Simulation summary

compound  symmetry  method  remark  result  experimental value
Bi2Sb2Br3Cl  Pm  r2SCAN+D4  -  theoretical minimum direct band gap 0.86 eV  -
Ge2SiO6  P-31m  HSE06  -  theoretical minimum direct band gap 4.28 eV  -
MgBe2As2  P-3m1  HSE06+D3  -  theoretical minimum direct band gap 3.32 eV; ρ_calc 4.25 g/cm3  -
actinium mononitride (AcN)  R3m  r2SCAN+rVV10  -  theoretical minimum direct band gap 0.82 eV  -
NaNdO2  I41/amd  HSE06  4f levels left out  theoretical minimum direct band gap 5.05 eV  -
Rb2SnGeO3  R3m  HSE06  -  theoretical minimum direct band gap 1.91 eV; ρ_calc 4.37 g/cm3; decomposition energy ΔE_d (compound minus competing phases) 87 meV per atom  -
barium tellurite (BaTeO3)  R3m  HSE06  -  theoretical minimum direct band gap 2.53 eV  BaTeO3 (P21/m): smallest direct gap 3.8 eV (powder, diffuse reflectance)
KYO2  P63/mmc  r2SCAN  -  theoretical minimum direct band gap 4.86 eV  -
Ga4GeSiS2  I-4  HSE06  -  theoretical minimum direct band gap 1.92 eV  -
Bi2Br3Cl3  P3  HSE06  -  theoretical minimum direct band gap 4.21 eV  -
Na2LuScO4  P2/m  HSE06  -  theoretical minimum direct band gap 5.86 eV; ρ_calc 5.50 g/cm3; decomposition energy ΔE_d (compound minus competing phases) 14 meV per atom  -
beryllium titanate (BeTiO3)  R-3c  HSE06  -  theoretical minimum direct band gap 4.17 eV; ρ_calc 3.89 g/cm3; decomposition energy ΔE_d (compound minus competing phases) 156 meV per atom  -